First-principles data

| Formula | Space group | System | Functional | Remark | Result | experiment |
|---|---|---|---|---|---|---|
| Zn$_3$Fe$_2$SiS$_8$ | Pc, monoclinic | - | r2SCAN | - | shear modulus 25 GPa; Young's modulus 62 GPa | - |
| Sr4CaSi2 | C2/m | - | r2SCAN | - | density 2.99 g/cm³; energy above competing phases 22 meV/atom; cohesive energy 3.07 eV/atom; states at Fermi level 0.12 per eV per atom | - |
| Mn$_4$Ni$_3$Al | Imm2, orthorhombic | - | r2SCAN | - | density 7.07 g/cm³; energy above competing phases 60 meV/atom; cohesive energy 4.07 eV/atom; states at Fermi level 0.37 per eV per atom | - |
| MnAl$_2$Ge$_2$ | P$\bar{3}$m1, trigonal | - | r2SCAN | - | formation energy 0.0 eV/atom | - |
| SnS$_3$ | P2$_1$2$_1$2, orthorhombic | - | r2SCAN+rVV10 | - | volume 23 Å³/atom | - |
| La2Th3 | Immm | (001) surface | r2SCAN+rVV10 | - | surface energy 0.9 J/m2 | - |
| B$_4$C (22$\bar{1}$) | Cm, monoclinic | - | r2SCAN | may be polar | surface energy 3.4 J/m2 | - |
| Sc$_3$O$_5$ | P2$_1$/c, monoclinic | - | r2SCAN | - | volume 13 Å³/atom | - |
| Nb$_3$InBi | P4/nmm, tetragonal | - | r2SCAN+rVV10 | - | density 9.43 g/cm³; energy above competing phases 34 meV/atom; cohesive energy 5.16 eV/atom; states at Fermi level 0.62 per eV per atom | - |
| TaNb$_7$Mn$_{16}$Sn$_8$ | F$\bar{4}$3m, cubic | - | r2SCAN | - | net magnetic moment 1.4 μB/atom | - |
| Sc$_2$VTe$_5$ | C2/m, monoclinic | - | HSE06+D3 | the magnetic order is undecided | net magnetic moment 0.2 μB/atom | - |
| InGaV2O6 | P-3m1 | - | r2SCAN+U | - | volume 11 Å³/atom | - |
| ScTaO$_3$S | C2/m, monoclinic | - | r2SCAN+rVV10 | - | formation energy -3.0 eV/atom | - |
| LuCuTe2 | R-3m | - | HSE06 | - | calculated least direct gap 2.11 eV | - |
| Mo$_2$NiPt$_3$ | Cm, monoclinic | - | r2SCAN | - | calculated band gap 0.0 eV | - |
| AgBi2TaS6 | P21 | - | r2SCAN+rVV10 | - | volume 23 Å³/atom | - |
| Hf$_2$TiNbGa$_2$ | P4$_2$/mmc, tetragonal | - | r2SCAN | - | net magnetic moment 0.0 μB/atom | - |
| Mo$_2$Mn$_3$Ge | P6$_3$/mmc, hexagonal | - | r2SCAN | - | density 8.84 g/cm³; energy above competing phases 88 meV/atom; cohesive energy 4.16 eV/atom; states at Fermi level 0.77 per eV per atom | - |
| GeTaS$_4$ | Imm2, orthorhombic | - | r2SCAN+rVV10 | - | density 4.96 g/cm³; energy above competing phases 44 meV/atom; cohesive energy 4.88 eV/atom; states at Fermi level 0.13 per eV per atom | - |
| Sr$_3$MgGeP$_4$ | Pc, monoclinic | - | r2SCAN | - | volume 26 Å³/atom | - |
| CsNiO2 | I-42d | - | r2SCAN+U | - | density 5.27 g/cm³; energy above competing phases 79 meV/atom | - |
| CdFe$_6$In$_6$SnO$_{21}$ | P6$_3$/m, hexagonal | - | r2SCAN+U | - | formation energy -1.8 eV/atom | - |
| beta-SnS | Cmcm, orthorhombic | - | r2SCAN+rVV10 | - | volume 24 Å³/atom | SnS (Pnma): volume 24.31 Å³/atom (diffraction) |
| CrO$_2$ | Pbcn, orthorhombic | - | r2SCAN+U | - | net magnetic moment 0.7 μB/atom | CrO2 (rutile, P42/mnm): saturation moment per atom 0.67 μB (0 K) |